DFT results

| compound | space group | system | theory | remark | result | lab value |
|---|---|---|---|---|---|---|
| Cd4SSe2Te | P-4m2 | - | MACE-MPA-0+D3(BJ) (machine-learned potential) | - | volume 29 Å³ per atom | - |
| BFePt₂ | Pnma, no. 62 | - | PET-OMat-S (machine-learned potential) | without LO-TO splitting | highest phonon wavenumber at q = 0 (without LO–TO splitting) 551 cm^-1 | - |
| AlIrLiTa | F4̄3m, no. 216 | - | DFT (r2SCAN) | - | volume 14 Å³ per atom | - |
| AsBr₂Pb₄Sb | I4̄m2, no. 119 | +4.5% (001) biaxial strain, out-of-plane dimension fixed | DFT (r2SCAN) | doubtful: the gap is so narrow that the bands may be crossed or inverted | calculated VBM–CBM gap 0.1 eV | - |
| CdTe₂Zn | P4/mmm, no. 123 | - | hybrid DFT (HSE06) | - | calculated VBM–CBM gap 0.0 eV | - |
| Ga₂Hf₆Ni | P6̄2m, no. 189 | - | hybrid DFT (HSE06) | doubtful: it includes the strain energy of another functional's geometry | heat of formation -0.4 eV/atom | - |
| CrO₈RbSe₂ | P3̄, no. 147 | magnetic configuration: parallel | TASK | - | largest atomic spin magnetic moment 3.008 Bohr magnetons | - |
| CuLa₃S₇Sn | P6₃, no. 173 | - | hybrid DFT (HSE06) | - | bulk modulus 58 GPa | - |
| Cd₂SSnTe₂ | P3̄m1, no. 164 | lattice parameters set to SnGe₂STe₂ values | DFT (PBEsol) | - | density of electronic states g(E) within roughly 0.2 eV on either side of the Fermi level 0.172 states/eV per atom | - |
| C20H17ClN2O4 | P1 | at 4.5 GPa | r2SCAN+D3(BJ) | - | calculated VBM–CBM gap 3.1 eV | - |
| HfTiAu2 | C2/m | +2.4% uniaxial strain along [100] | DFT (r2SCAN) | - | density of electronic states g(E) within roughly 0.2 eV on either side of the Fermi level 0.470 states/eV per atom; degree of spin polarisation around EF 18.24 %; largest atomic spin magnetic moment 1.234 Bohr magnetons; strain energy 5.631 meV atom⁻¹; tension-positive uniaxial stress 4.201 GPa | - |
| Cu₂GeSe₄Sr | P3₂21, no. 154 | - | MACE-MPA-0+D3(BJ) (machine-learned potential) | - | elastic constant C44 20.41 GPa; VRH Poisson's ratio 0.315; longitudinal sound velocity vl (polycrystalline) 3.821 km/s; transverse wave speed cT in a polycrystalline solid 1.985 km/s; Debye temperature ΘD from the average sound velocity 231.4 K | Cu2GeSe4Sr (Ama2): Debye temperature = 240 K (polycrystal, calorimetric, Cp/T against T^2) |
| Lu₂NbO₈V | I4̄m2, no. 119 | - | AM05 | doubtful: it includes the strain energy of another functional's geometry | heat of formation -3.0 eV/atom | - |
| CoCl2 | P-3m1 | - | SCAN+rVV10 | - | volume 20 Å³ per atom | CoCl2 (R-3m): volume = 21.09 Å³/atom (diffraction) |
| LaCoZn3 | Pm-3m | at 10 GPa | DFT (r2SCAN) | doubtful | degree of spin polarisation around EF 3.70 % | - |
| CaClCsO₆Sr | R3, no. 146 | - | r2SCAN-L | - | calculated VBM–CBM gap 1.9 eV | - |
| CoHf₃Ni₂Si₃ | P3m1, no. 156 | - | DFT (r2SCAN) | - | mass density 9.083 g/cm³; mean nearest-neighbor separation 2.391 Å; cell length a 3.798 Å; unit cell dimension c 11.65 Å; average Hf-site bond length (first coordination sphere) 2.832 Å | - |
| CrRu2Pt6 | C2/m | on the lattice of CrRu2Rh6 | hybrid DFT (HSE06) | - | calculated VBM–CBM gap 0.0 eV | - |
| baddeleyite-type O₂Ti | - | - | hybrid DFT (HSE06) | - | cell length a 4.795 Å; b 4.854 Å; unit cell dimension c 5.023 Å; mass density 4.606 g/cm³; mean nearest-neighbor separation 1.900 Å; angle β between the conventional lattice vectors a and c 99.94 ° | density = 4.72 g/cm³ (akaogiite) |
| CdS | P42/mnm | - | hybrid DFT (HSE06) | - | calculated smallest valence-to-conduction band gap at the same k-point 2.290 eV | CdS (P63mc): band gap = 2.42 eV (bulk) |
| PbZn4Te5 | I4/mmm | - | MACE-MPA-0 (machine-learned potential) | without LO-TO splitting | highest phonon wavenumber at q = 0 (without LO–TO splitting) 162 cm^-1 | - |
| Fe5Co4Ni | P4/m | +3% shear strain between [100] and [001] | MEAM (force field) | - | strain energy 5.000 meV atom⁻¹; shear stress τ 4.591 GPa | - |
| S | C2/c, no. 15 | +1.5% equibiaxial strain in (100) | HSE06+D3 | - | calculated VBM–CBM gap 3.2 eV | unstrained S (Fddd): band gap = 2.5 eV |
| Al₃BNP₃ | Cm, no. 8 | - | PET-MAD-S 1.6 (machine-learned potential) | - | bulk modulus 102 GPa | - |
| CoCuAs | F-43m | - | rSCAN | doubtful: it includes the strain energy of another functional's geometry | heat of formation 0.1 eV/atom | - |
| FMoTe₂ | R3̄m, no. 166 | - | PBEsol+DMFT | - | long-time d-shell moment in the paramagnet (maximum over sites) 0.138 Bohr magnetons; highest instantaneous on-site magnetic moment of the d electrons 1.815 Bohr magnetons; quasiparticle mass enhancement factor m*/mb 1.097 | - |
| Al₂Cu₂HgS₅ | Cm, no. 8 | - | DFT (r2SCAN) | - | mass density 4.575 g/cm³; mean nearest-neighbor separation 2.283 Å; cell length a 19.84 Å; b 3.770 Å; unit cell dimension c 5.456 Å; angle β between the conventional lattice vectors a and c 105.5 ° | - |
| Mo15Co | Pm-3m | +1.5% uniaxial strain along [111] | SevenNet-0 (machine-learned potential) | - | volume 16 Å³ per atom | - |
| Ga₃N₈Sc₅ | P2/m, no. 10 | - | PET-OMat-S (machine-learned potential) | - | heat of formation -1.2 eV/atom | - |
| AgGaS₂ | P3m1, no. 156 | under uniaxial strain of +3% in the [112̄0] direction | PET-OMat-S (machine-learned potential) | - | volume 20 Å³ per atom | unstrained AgGaS2 (I-42d): volume = 21.30 Å³/atom (diffraction) |
| Mg₂Mn₂S₃Se | Cm, no. 8 | under uniaxial strain of +3% in the [001] direction | DFT (r2SCAN) | - | net magnetization 0.0 Bohr magnetons per atom | - |
| AgNiPd₄Sn₂ | Pmmm, no. 47 | - | SevenNet-0 (machine-learned potential) | - | volume 16 Å³ per atom | - |